Crystal; Space group; System; Functional; Remark; Result; observed
tetragonal magnesium zinc oxide Mg4Zn3O7; I4/mmm, no. 139; under biaxial strain of -3% in the (001) plane; DFT (PBEsol); -; cell volume per atom 9.2 A^3/atom; -
tetragonal dysprosium platinum bismuth antimonide Dy2Pt2BiSb; P-4m2, no. 115; -; HSE06 hybrid DFT; -; magnetic moment per atom 1.64 Bohr magnetons per atom; -
Ir5InAl4; P4/mmm; -; BEEF-vdW; -; cell volume per atom 14.5 A^3/atom; -
Pb; Fm-3m; -; DFT-LDA; -; "density of states within about 0.4 eV of the Fermi energy 0.472 states/eV per atom; Voigt–Reuss–Hill shear modulus 12.85 GPa; Hill Young's modulus EH 35.64 GPa; elastic stiffness c11 60.35 GPa; elastic stiffness c12 48.54 GPa; elastic stiffness c44 21.47 GPa"; shear modulus = 5.59 GPa (fcc), Young's modulus = 16 GPa (thin rod), C11 = 48.5 GPa (single crystal), C12 = 42.29 GPa (fcc, single crystal, 300 K), C44 = 14.4 GPa (single crystal, 293 K, adiabatic, vibrating rod resonance)
monoclinic ZnSiO3; C2/m, no. 12; -; DFT (PBEsol); -; εs 14.1; -
PdSeO4; C2/c; -; DFT (PBEsol); without LO-TO splitting; ω_max(Γ) 803 cm-1; -
tetragonal barium scandium silver oxide Ba2ScAgO4; P4/mmm, no. 123; -; DFT (PBEsol); -; calculated min. direct gap 2.121 eV; -
tetragonal Cs2TeO4; I4/mmm, no. 139; -; PET-OMat-S (machine-learned potential); -; "elastic stiffness c44 32.22 GPa; Voigt-Reuss-Hill Poisson ratio ν_VRH 0.177; longitudinal wave speed cL in a polycrystal 4.121 km s⁻¹; S-wave velocity of the polycrystalline material 2.581 km s⁻¹; Debye temperature (elastic) 315.8 K"; -
K2NiF4-type Ca2SiO4; -; uniaxial strain ε = +1.6% along [110]; DFT (PBEsol); -; "strain energy 2.336 meV atom⁻¹; uniaxial stress σ (positive in tension) 4.380 GPa"; -
monoclinic ordered PbSi0.5Ge1.5; Cm, no. 8; -; HSE06 hybrid DFT; -; calculated E_gap 0.00 eV; -
monoclinic indium aluminum gallium nitride In3Al2GaN6; C2/m, no. 12; -; PET-OMat-S (machine-learned potential); without LO-TO splitting; ω_max(Γ) 562 cm-1; -
HfZrSi2O8; I-4; +2.4% biaxial strain in the (001) plane, other dimensions held; AM05; -; calculated min. direct gap 4.198 eV; -
γ′-GaSe; -; under biaxial strain of -3% in the (0001) plane; HSE06+D3; -; strain perpendicular to the (0001) plane 1.417 %; -
tetragonal ordered In0.75Ga0.25Sb; P-4m2, no. 115; -; HSEsol; without LO-TO splitting; ω_max(Γ) 213 cm-1; -
CrCu2ScN; P4/mmm; -; GAM; doubtful; cell volume per atom 14.2 A^3/atom; -
CuPt-ordered GaP0.5As0.5; -; -; M06-HF; doubtful: the k-points may have missed a band edge, or a crossing of bands; calculated E_gap 6.05 eV; GaP0.5As0.5 (alloy, F-43m): band gap = 2.0 eV (300 K)
orthorhombic InGa3P2Bi2; Amm2, no. 38; -; DFT (PBEsol); -; Debye temperature (elastic) 218.5 K; -
AlCu; P6/mmm; +2.4% uniaxial strain along [1-100], other dimensions held; DFT-LDA; -; calculated E_gap 0.00 eV; unstrained AlCu (C2/m): band gap = 0 eV (metallic, no gap)
SnTiS2Se2; P3m1; -; r2SCAN meta-GGA; -; calculated E_gap 0.35 eV; -
monoclinic PbCd4Te2Se3; Cm, no. 8; -; HSE06 hybrid DFT; -; calculated E_gap 1.95 eV; -
rhombohedral Co3RuGeSi3; R3, no. 146; -; DFT (PBEsol); -; magnetic moment per atom 0.11 Bohr magnetons per atom; -
Ca3SeC3; Cmmm; +1% uniaxial strain along [010]; PBEsol+D4; -; calculated E_gap 0.32 eV; -
TaSi; P-6m2; -; r2SCAN meta-GGA; -; cell volume per atom 15.9 A^3/atom; -
BaSr2SnO; P4/mmm; -; MACE-MPA-0 (machine-learned potential); -; formation energy from the elements -1.51 eV/atom; -
NiBi2; C2/m; at 0.5 GPa; DFT-LDA; -; density of states within about 0.2 eV of the Fermi energy 0.472 states/eV per atom; -
orthorhombic Sc-Ni-Al compound ScNiAl2; Cmcm, no. 63; -; DFT-LDA; -; density of states within about 0.2 eV of the Fermi energy 0.432 states/eV per atom; -
face-centered cubic Au; -; -; DFT (PBEsol); -; "ρ 19.24 g/cm3; average nearest-neighbor distance 2.886 Å; cell parameter a 4.082 Å; average Au-site bond length (12 nearest neighbors) 2.886 Å"; density = 19.32 g/cm³ (ccp, 293 K), a = 4.08 Å (fcc)
orthorhombic SrCaMgPBi; Cmc2_1, no. 36; -; DFT-LDA; -; formation energy from the elements -0.99 eV/atom; -
ZrTiSi2; P21/m; -; DFT (PBEsol); -; bulk resistivity at room temperature 21.0 micro-ohm cm; -
orthorhombic magnesium carbide Mg2C3; Pnnm, no. 58; -3.6% biaxial (001) strain at constant perpendicular cell length; DFT-LDA; -; "strain energy 27.14 meV atom⁻¹; average in-plane stress (σxx + σyy)/2 (tensile > 0) -10.64 GPa"; -
La2PtNiB2N2; P-4m2; -; SCAN; -; cell volume per atom 13.5 A^3/atom; -
orthorhombic W-Ru-Ni compound W2RuNi; Pmm2, no. 25; uniaxial strain ε = +2% along [001]; r²SCAN-L; -; cell volume per atom 14.3 A^3/atom; -